Simulation summary

Cd2HgTe3 (C2221) by r2SCAN+rVV10 (remark: doubtful: it includes the strain energy of another functional's geometry) => energy relative to the I-4m2 order 0.518 meV/atom
Ag3Al (Fm-3m) by MACE-MPA-0 (machine-learned potential) => lowest optical phonon at the zone centre (negative if imaginary) 108.3 cm⁻¹
CsCl-type CsAu, [110] axis strained by +2%, remaining dimensions unchanged by DFT (r2SCAN) => calculated smallest direct gap 2.188 eV
Pt2Pd2GeSi3 (Pm) by DFT-PBEsol (remark: doubtful: it includes the strain energy of another functional's geometry) => formation energy -0.61 eV per atom
WMoO6 (P4cc), at 5 GPa by DFT-PBEsol => change in volume -5.700 %
TiZr2O6 (Immm), at 5 GPa by DFT (LDA) => longest distance from Ti to its first shell of neighbours 2.102 Å, change in volume -1.751 %
Zr3O (R-3c) by DFT-PBE => volume 18.1 Å³ per atom [experiment: volume 17.83 Å³/atom (diffraction)]
wurtzite CdSe (P6_3mc), +0.8% (11-20) biaxial strain by DFT-PBEsol => calculated smallest direct gap 0.468 eV [experiment: unstrained CdSe (P63mc): band gap 1.74 eV (300 K)]
Au4PbSnP4 (Amm2), at 4 GPa by DFT-PBE => lattice constant a 11.21 Å, lattice constant b 3.200 Å, lattice constant c 11.39 Å, density 10.06 g/cm³, mean distance to the nearest neighbour 2.381 Å, shortest distance from Sn to its first shell of neighbours 2.843 Å
NiAuCuAl (F-43m) by PW91 => formation energy -0.21 eV per atom
TaW3Ag (Cm), +2% uniaxial strain along [001] by DFT-PBEsol (remark: doubtful: the average over energy may be far from the value at the Fermi level itself, and can even change the other way) => density of states within about 0.2 eV of the Fermi level 0.640 states/eV per atom
ordered NiGe0.5Si0.5 (P2_1) by DFT-PBE => formation energy -0.26 eV per atom